DFT results

With AM05, we obtain for a neutral missing O atom in AuInO₂ in R3̄m (28-atom simulation cell) a DOS within ~0.4 eV of EF of 0.023 states/eV per atom.
Calculations on a neutral native Ti interstitial in 1T-TiS₂ in P3̄m1 (+1.5% biaxial strain in the (0001) plane, 27-atom supercell) with LDA yield a DOS within ~0.4 eV of EF of 0.428 states/eV per atom.
With GGA-PBE, we obtain for a neutral native N interstitial in HfZrN₂ in P6̄m2 (36-atom simulation cell) a DOS within ~0.4 eV of EF of 0.245 states/eV per atom.
With PBE+D3(BJ), we obtain for a neutral Hf-on-Sn antisite in HfSnS4 in P-3m1 (24-atom cell) a mean radial displacement of the defect's first coordination shell (positive outward) of -0.013 Å and a maximum change in position of a host atom of 0.016 Å.
With optB88-vdW, we obtain for an As atom occupying a Si lattice site in Pd₂Ni₂SiGe₃ in Pm (1 out of 4) (remark: doubtful: it includes the strain energy of another functional's geometry) an energy of substitution of 0.40 eV.
Calculations on a sheet of Bi3SbSe3Te3 with PBE+D3 (remark: doubtful) yield an E_vac − E_VBM of 5.67 eV.
With LDA, we obtain for FeNbO₂Se₂ in P2/m a calculated energy gap of 0.00 eV.
Experimentally, Zr (P63/mmc) has a volume of 23.28 Å³/atom (diffraction). With PET-OMAD-S (machine-learned potential), we obtain for α-Zr in P63/mmc an average volume per atom of 22.5 Å³ per atom.
Calculations on NaBiS₂ in Fdd2 with PET-MAD-S 1.6 (machine-learned potential) yield a formation energy per atom of -0.89 eV atom⁻¹.
Calculations on Mg3ZnSe4 in Cmmm with GGA-PBEsol yield a lattice parameter along the a axis of 7.646 Å, a b of 10.84 Å and a lattice constant c of 3.817 Å.
Calculations on a 2D sheet of Hf₃S₂Se₂Te₂ in C2/m (number of layers: 1) with rev-vdW-DF2 yield an E_vac − E_CBM of 5.05 eV.
With GGA-PBE, we obtain for a neutral missing Ca atom in SrCaBr₄ in R3̄m (24-atom cell, μi = μi(pure element)) a formation enthalpy of 7.58 eV.
Calculations on CdHgSeTe in P3m1 with Stillinger-Weber (force field) yield a C44 of 18.58 GPa, a Poisson's ratio from the Hill-averaged bulk and shear moduli of 0.310, an isotropic aggregate VP of 3.244 km s⁻¹, a polycrystalline transverse sound velocity of 1.701 km s⁻¹ and a Debye temperature ΘD from the average sound velocity of 181.0 K.
With r2SCAN+D3(BJ), we obtain for a neutral Ta vacancy in TaZrS4 in P2/m (24-atom cell) a mean radial displacement of the defect's first coordination shell (positive outward) of 0.095 Å and a maximum change in position of a host atom of 0.154 Å.
Calculations on neutral Ga on the As site in GaAl₂P₂As in P3m1 (24-atom cell, μi = μi(pure element)) with LDA (remark: doubtful: it includes the strain energy of another functional's geometry) yield a formation enthalpy of 1.94 eV.
With GGA-PBEsol, we obtain for AlInGa₆Sb₆As₂ in Imm2 (remark: doubtful: it includes the strain energy of another functional's geometry) an energy relative to the composition-weighted average of InGa₃Sb₃As and AlGa₃Sb₃As in their Amm2 forms of 0.925 meV per atom.
With r²SCAN, we obtain for the (010) surface of Ni3Te2 in P21/m (7.5 Å film) a DOS within ~0.2 eV of EF of 0.922 states/eV per atom.
With r2SCAN+rVV10, we obtain for a sheet of InS in P63/mmc (1 layer) an E_vac − E_VBM of 6.65 eV.
Calculations on N substituting for O (site 3 of 3) in Ta2O5 in Pmmn (5% N) with GGA-PBEsol yield a lattice parameter along the a axis of 3.839 Å, a b of 13.09 Å, a lattice constant c of 3.872 Å, a mean dopant-site bond length (CN = 2) of 1.937 Å and a ΔV_atom/V_atom of 0.544 %.
With GGA-PBEsol, we obtain for a (101̄0)-oriented surface of Cs₅RbCl₆ in P3̄m1 (8.4 Å thick film) an average distance from each atom to its closest neighbor of 3.194 Å, a z_max − z_min of the slab's atomic positions of 7.452 Å and a minimum distance between any two atoms of 3.078 Å.
In the lab, ZrGe (Pnma) shows a band gap of 0 eV (metallic, no gap). With GGA-PBEsol, we obtain for ZrGe in P6₃/mmc a calculated energy gap of 0.00 eV.
Calculations on a P atom occupying a N lattice site (site 2 of 2) in Ti₂NbCN₂ in Imm2 (25% P doping) with optB88-vdW yield a DOS within ~0.4 eV of EF of 0.382 states/eV per atom.
With GGA-PBE, we obtain for La₃Pd₂ in R3̄ a DOS within ~0.4 eV of EF of 1.086 states/eV per atom.
Calculations on Ga substituting for Si in Ge3Si3N8 in P-6 (1 in 6) with GGA-PBEsol (remark: doubtful) yield a cell spin magnetic moment of 0.077 Bohr magnetons and a maximum site-projected spin moment of 0.055 Bohr magnetons.
Calculations on Si₄GeC₃ in P4̄3m with GGA-PBE (remark: doubtful) yield a DOS within ~0.4 eV of EF of 0.106 states/eV per atom.
Calculations on a (0 0 1)-oriented surface of Cu (3.6 Å thick film) with GGA-PBE yield an average distance from each atom to its closest neighbor of 2.503 Å, a z_max − z_min of the slab's atomic positions of 1.723 Å and a minimum distance between any two atoms of 2.503 Å.
Experiment gives bulk SrB6 (cubic hexaboride, Pm-3m) a band gap of 1.15 eV (single crystal, ARPES). Calculations on a (3 1 1)-oriented surface of SrB₆ in Pm3̄m (3.8 Å thick film) with HSE yield a calculated energy gap of 0.36 eV.
Calculations on RuCuAl₄ in P4/mmm with SevenNet-0 (machine-learned potential) yield an average volume per atom of 17.0 Å³ per atom.
Calculations on the (010) surface of Al2InGa3Sb6 in Cm (6.6 Å film) with LDA yield an E_vac − E_CBM of 4.86 eV.
Calculations on a (1 1 0)-oriented surface of chalcopyrite CuInS₂ in I4̄2d (3.9 Å thick film) with PET-OMAD-S (machine-learned potential) yield an E_surf of 0.40 J/m^2.
As measured, bulk Si (diamond, Fd-3m) has a smallest direct gap of 3.4 eV (approximate). With WC, we obtain for the (10-11) surface of R8 Si in R-3 (5.8 Å film, hydrogen-capped) a calculated minimum direct band gap of 1.526 eV.
In experiments on GaP (F-43m), the volume is 20.24 Å³/atom (diffraction). With GGA-PBEsol, we obtain for wurtzite GaP in P6₃mc an average volume per atom of 20.1 Å³ per atom.